First-principles data

We ran mBJ on In3GaN4 (P-43m) (+3.6% biaxial strain in the (110) plane, other dimensions held) and found that its calculated E_g^dir is 0.663 eV. We ran DFT-PBEsol on ordered Zr0.5Ti0.5SSe (Pm) (remark: doubtful) and found that its DOS within ~0.2 eV of E_F is 0.155 states/eV per atom. When VCl2 (C2/m) ((001) plane strained biaxially by -3%) is calculated with PBE+D3(BJ), the maximum first-shell bond length around vanadium is 2.437 angstrom and the ε_zz (z normal to the (001) plane) is 2.320 %. We ran PBE0@PBE on CaAgOF (P4/nmm) and found that its calculated E_g^dir is 2.173 eV. When Ba2ScTaO6 (Pmm2) is calculated with DFT-r2SCAN, the E_f is -3.47 eV/atom. When rhombohedral Sb (-1% uniaxial strain parallel to [11-20]) is calculated with DFT-PBE, the volume is 32.3 Å^3/atom. In the lab, unstrained Sb (R-3m) shows a volume of 29.99 Å³/atom (78 K, diffraction). We ran DFT-PBEsol on CoNi5O6 (P-3m1) ((0001) plane strained biaxially by +2.4%, remaining dimensions unchanged) and found that its DOS within ~0.4 eV of E_F is 0.333 states/eV per atom, its spin polarization around the Fermi energy is -59.36 %, its largest local spin magnetic moment μ_spin is 2.357 μB, its elastic strain energy is 12.85 meV atom⁻¹ and its average of the two in-plane principal stresses (tension taken as positive) is 10.27 GPa. When Sb4S3Te3 (C2/m) (-1.2% uniaxial strain along [001]) is calculated with PBE+D3(BJ), the elastic strain energy is 0.674 meV atom⁻¹ and the stress along the uniaxial loading direction (positive for tension) is -0.626 GPa. When Au2CdSnS4 (I-42m) is calculated with PET-OMat-S+D3(BJ) (machine-learned potential), the volume is 23.9 Å^3/atom. We ran SevenNet-0+D3(BJ) (machine-learned potential) on Al4PSb3 (P-4m2) (remark: without LO-TO splitting) and found that its highest-frequency Γ mode without LO–TO splitting is 362 cm-1. We ran DFT-PBEsol on ZrO2 (P42/nmc) and found that its volume is 11.1 Å^3/atom. In experiments on it, the volume is 11.13 Å³/atom (diffraction). We ran DFT-r2SCAN on B20 FeSi and found that its volume is 10.8 Å^3/atom. We ran vdW-DF-cx on VReS3Te (P3m1) and found that its DOS within ~0.2 eV of E_F is 0.730 states/eV per atom, its spin polarization around the Fermi energy is -24.59 % and its largest local spin magnetic moment μ_spin is 0.596 μB. We ran DFT-PBE on Cd4SeTe3 (Cm) (+1.2% biaxial strain in the (100) plane) and found that its volume is 34.8 Å^3/atom. We ran LAK on LaCd2Ge2 (P-3m1) and found that its DOS within ~0.2 eV of E_F is 0.442 states/eV per atom. We ran PET-MAD-S 1.6 (machine-learned potential) on SrGaAl2Si (P-3m1) and found that its volume is 23.3 Å^3/atom. When BAlSb2 (P-4m2) (+1.2% uniaxial strain parallel to [110]) is calculated with MACE-MPA-0 (machine-learned potential), the volume is 23.8 Å^3/atom. We ran DFT-PBE on KBiSn2O6 (C2/m) and found that its direction-averaged hole mass m_h (harmonic mean) is 1.377 m_0, its Hill shear modulus is 31.29 GPa, its isotropic Young's modulus in the Voigt–Reuss–Hill (VRH) scheme is 82.94 GPa, its Poisson's ratio (Voigt–Reuss–Hill average) is 0.325 and its polycrystalline longitudinal sound velocity is 4.827 km s⁻¹. When delta-WN (P-6m2) (+2% biaxial strain in the (0001) plane, other dimensions held) is calculated with PET-MAD-S 1.6 (machine-learned potential) (remark: without LO-TO splitting), the highest-frequency Γ mode without LO–TO splitting is 408 cm-1. We ran r²SCAN+rVV10 on W2MoCrN4 (P-3m1) (-3% uniaxial strain along [0001]) (remark: doubtful: the average over energy may be far from the value at the Fermi level itself, and can even change the other way) and found that its DOS within ~0.2 eV of E_F is 0.428 states/eV per atom. When Li2CaI4 (P-42m) is calculated with DFT-PBEsol, the conduction-band effective mass is 0.33 m_0. We ran DFT-r2SCAN on PbZrO3 (Cmcm) (ε = +2.4% along [100], all other strain components zero) and found that its elastic strain energy is 6.261 meV atom⁻¹ and its stress along the uniaxial loading direction (positive for tension) is 6.005 GPa. When GaN (+1.5% uniaxial strain parallel to [11-20]) is calculated with Tersoff (force field), the minimum optical phonon frequency ω_min at the Γ point (imaginary modes negative) is 152.1 cm-1. We ran DFT-HSE06 on ScPb2TaO6 (Amm2) ((010) plane strained biaxially by +3.6%, remaining dimensions unchanged) and found that its calculated E_g^dir is 4.159 eV. We ran DFT-HSE06 on ordered In0.5Ga0.5S (P-6m2) (at p = 1 GPa) and found that its calculated E_g^dir is 1.960 eV. When Mo3CrN4 (P-6m2) ((0001) plane strained biaxially by +1.6%, remaining dimensions unchanged) is calculated with SevenNet-0 (machine-learned potential), the elastic strain energy is 9.981 meV atom⁻¹ and the average of the two in-plane principal stresses (tension taken as positive) is 9.380 GPa. When TaSi (P63/mmc) (at 3 GPa) is calculated with DFT-r2SCAN, the minimum optical phonon frequency ω_min at the Γ point (imaginary modes negative) is 72.18 cm-1. When Ni3Tl2S2 (R-3m) ((10-10) plane strained biaxially by -3%) is calculated with DFT-PBEsol, the volume is 16.1 Å^3/atom. We ran DFT-PBEsol on SrPbTiSnO6 (P4mm) and found that its minimum optical phonon frequency ω_min at the Γ point (imaginary modes negative) is -101.5 cm-1 and its mean electronic dielectric constant ε_∞ is 5.920. We ran DFT-PBE on ordered Ni3Au3Ga1.5Al0.5 (P-6m2) and found that its E_f is -0.10 eV/atom. We ran PBE+D3 on ordered GaSe0.75S0.25 (P3m1) and found that its volume is 24.4 Å^3/atom. We ran HSE06@PBE on LaLuO3 (P3m1) ((0001) plane strained biaxially by +1.5%, remaining dimensions unchanged) and found that its calculated E_g^dir is 5.755 eV. Measurements on unstrained LaLuO3 (perovskite, Pnma) find an optical gap of 5.6 eV.